AgCl$_5$Na$_4$ (space group Immm), with the lattice vectors of KNa$_4$Cl$_5$ by DFT (PBEsol) -> calculated direct band gap 2.708 eV
Ca2InSbO6 (space group R3) by SevenNet-0+D3(BJ) (machine-learned potential) (remark: without LO-TO splitting) -> highest Γ-point phonon frequency 697 cm⁻¹
GeMn$_8$ (space group I4/mmm), (001) in-plane biaxial strain of +1.6% by HSE06 hybrid DFT -> volume per atom 10.8 Å^3/atom
Br$_6$C$_6$ (space group P2$_1$/c) by rVV10 -> volume per atom 20.6 Å^3/atom
Au$_2$BaSi (space group P6$_3$/mmc), with the lattice vectors of BaNi$_2$Si by HISS -> calculated energy band gap 0.00 eV
Ag$_2$SmZn (space group C2/c) by DFT (PBEsol) -> ΔE$_f$ -0.22 eV per atom
RbPuCO5 (space group P63/mmc) by DFT (PBEsol) -> bulk modulus B$_0$ 32 GPa
BC$_3$Ru$_2$ (space group Fmm2) by DFT (PBEsol) -> electronic DOS in a window of about ±0.4 eV centered on the Fermi energy 0.556 states/eV per atom, polycrystalline shear modulus in the Voigt-Reuss-Hill approximation 130.4 GPa, modulus of elasticity (Hill average) 340.1 GPa, polycrystalline Poisson's ratio ν (Hill average) 0.304, aggregate compressional wave velocity V$_P$ 7.643 km s⁻¹, transverse acoustic velocity v$_T$ in polycrystalline form 4.053 km s⁻¹
Na2FeC5N6H4O3 (space group Pnnm), -3% biaxial strain in the (001) plane, other dimensions held by DFT (PBEsol) (remark: doubtful) -> harmonic average of the effective mass of holes over crystal directions 4.741 m_e
BaISe (space group Immm) by r2SCAN meta-GGA (remark: doubtful) -> harmonic average of the effective mass of holes over crystal directions 2.446 m_e
HfZrS2Se2 (space group P2/m) by r2SCAN+D3(BJ) -> ΔE$_f$ -1.72 eV per atom
Mg$_7$P$_3$ (space group P6$_3$mc) by PET-OMat-S (machine-learned potential) -> elastic tensor component C$_{44}$ 20.46 GPa, polycrystalline Poisson's ratio ν (Hill average) 0.362, aggregate compressional wave velocity V$_P$ 5.487 km s⁻¹, transverse acoustic velocity v$_T$ in polycrystalline form 2.552 km s⁻¹, Debye temperature (elastic) 316.2 K
BaCu$_2$O$_2$ (space group I4$_1$/amd), (001) in-plane biaxial strain of +2% by optB88-vdW -> volume per atom 17.2 Å^3/atom [observed: unstrained BaCu2O2 (I41/amd): volume = 16.48 Å³/atom (diffraction)]
Al$_5$AsP$_2$Sb$_2$ (space group Cm) by DFT (PBEsol) (remark: doubtful: it relaxed to a cell whose proportions differ from the given one's by over 8%) -> ΔE$_f$ -0.33 eV per atom
C$_5$H$_8$BrIN$_2$OSe (space group P$\bar{1}$) by SevenNet-l3i5+D3(BJ) (machine-learned potential) (remark: without LO-TO splitting) -> highest Γ-point phonon frequency 3275 cm⁻¹
Al$_6$Co$_5$Pd (space group Cmmm) by DFT (PBEsol) -> electronic DOS in a window of about ±0.4 eV centered on the Fermi energy 0.517 states/eV per atom, spin polarization ratio near the Fermi energy 17.30 %, max. atomic spin moment m$_s$ 0.301 μB
NbWCN (space group Pm) by r2SCAN meta-GGA -> volume per atom 12.9 Å^3/atom
Pu2Pd2In (space group P4/mbm) by PBEsol+D3(BJ) (remark: not the ground state) -> electronic DOS in a window of about ±0.2 eV centered on the Fermi energy 3.187 states/eV per atom, spin polarization ratio near the Fermi energy 81.98 %, max. atomic spin moment m$_s$ 4.758 μB
C$_3$Ti$_2$V$_2$ (space group R3m), (0001) in-plane biaxial strain of +2% by WC -> electronic DOS in a window of about ±0.2 eV centered on the Fermi energy 0.537 states/eV per atom
A15 SnTa$_3$ by DFT (PBEsol) -> electronic DOS in a window of about ±0.2 eV centered on the Fermi energy 1.189 states/eV per atom
AlNTi$_3$ (space group Pm$\bar{3}$m), uniaxial strain ε = +3.6% along [001] by r2SCAN meta-GGA (remark: doubtful) -> E$_{strained}$ − E$_{unstrained}$ -0.449 meV atom⁻¹
PrMgPO (space group R-3m) by MACE-MPA-0 (machine-learned potential) -> ΔE$_f$ -2.01 eV per atom
zinc-blende BeS (space group F-43m), -2% biaxial strain in the (001) plane by DFT (PBEsol) -> volume per atom 13.8 Å^3/atom
Ca$_2$ISb (space group P3m1) by DFT (PBEsol) -> calculated energy band gap 1.55 eV